Benchmark for 6R-PbI2

Lattice constant a
- calculated, r²SCAN+rVV10: 4.568 Å
- calculated, rev-vdW-DF2: 4.566 Å
- calculated, PBE+D3(BJ): 4.55 Å
- calculated, rVV10: 4.603 Å
- experiment: 4.557 Å (diffraction)

Volume
- calculated, LDA: 39.38 Å³/atom
- calculated, r²SCAN+rVV10: 42.59 Å³/atom
- calculated, revPBE+D3(BJ): 41.26 Å³/atom
- calculated, PET-OMAD-S+D3(BJ) (machine-learned potential): 37.81 Å³/atom
- calculated, vdW-DF3-opt2: 42.16 Å³/atom
- calculated, rev-vdW-DF2: 42.76 Å³/atom
- calculated, vdW-DF-cx: 41.95 Å³/atom
- calculated, PBE+D3(BJ): 42.15 Å³/atom
- calculated, PBE: 49.71 Å³/atom
- calculated, PET-MAD-S 1.6+D3(BJ) (machine-learned potential): 42.61 Å³/atom
- calculated, rVV10: 43.03 Å³/atom
- experiment: 41.84 Å³/atom (diffraction)

Lattice constant c
- calculated, rev-vdW-DF2: 21.29 Å
- calculated, rVV10: 21.11 Å
- calculated, PBE+D3(BJ): 21.16 Å
- calculated, r²SCAN+rVV10: 21.32 Å
- experiment: 20.937 Å (diffraction)